Computed values

With DFT (PBEsol), we obtain for Pt2Ni2SiGe3 (space group Pm) (+1% [001] uniaxial strain) a cell volume per atom of 14.4 Å^3/atom. With MACE-MPA-0 (machine-learned potential), we obtain for YScFe2O6 (space group P-3m1) a cell volume per atom of 12.5 Å^3/atom. With PET-MAD-S 1.6 (machine-learned potential), we obtain for SiSb (space group P6/mmm) a cell volume per atom of 22.7 Å^3/atom. Calculations on MnZnAl4Te8 (space group C2) with MACE-MPA-0 (machine-learned potential) yield a cell volume per atom of 32.0 Å^3/atom. With DFT (PBEsol), we obtain for CaMg14Ta (space group P-6m2) a cell volume per atom of 22.6 Å^3/atom. Calculations on BaSrHfTiO6 (space group F-43m) with LAK yield a cell volume per atom of 13.5 Å^3/atom. With DFT (PBEsol), we obtain for Sr2TiSnO6 (space group Fm-3m) ((001) plane strained biaxially by +2%) a cell volume per atom of 13.0 Å^3/atom. With PET-OMat-S (machine-learned potential), we obtain for Pb3Zr2Te7 (space group I4/mmm) a cell volume per atom of 34.8 Å^3/atom. With MACE-MPA-0 (machine-learned potential), we obtain for CdZnTe2 (space group R3m) a cell volume per atom of 33.2 Å^3/atom. With DFT (PBEsol), we obtain for FeCdIn8 (space group C222) a cell volume per atom of 24.1 Å^3/atom. With r²SCAN+rVV10, we obtain for NbMoS4 (space group P-6m2) a cell volume per atom of 18.9 Å^3/atom. Calculations on Pt4Na7Sb (space group R3) with DFT (PBEsol) (remark: doubtful) yield a cell volume per atom of 25.7 Å^3/atom. Measurements on GaSe (P63/mmc) find a volume of 24.24 Å³/atom (diffraction). With SevenNet-0+D3(BJ) (machine-learned potential), we obtain for GaSe (space group C2/m) a cell volume per atom of 24.6 Å^3/atom. With rev-vdW-DF2, we obtain for PbMgSSe (space group Pm) (at 1 GPa) a cell volume per atom of 24.2 Å^3/atom. Experimentally, Fe (Im-3m) has a volume of 11.78 Å³/atom (298 K, diffraction). Calculations on hcp Fe (space group P63/mmc) with MACE-MPA-0 (machine-learned potential) yield a cell volume per atom of 10.1 Å^3/atom. Experimentally, SrTiO3 (Pm-3m) has a volume of 11.91 Å³/atom (diffraction). With DFT (PBEsol), we obtain for SrTiO3 (space group Amm2) a cell volume per atom of 11.9 Å^3/atom.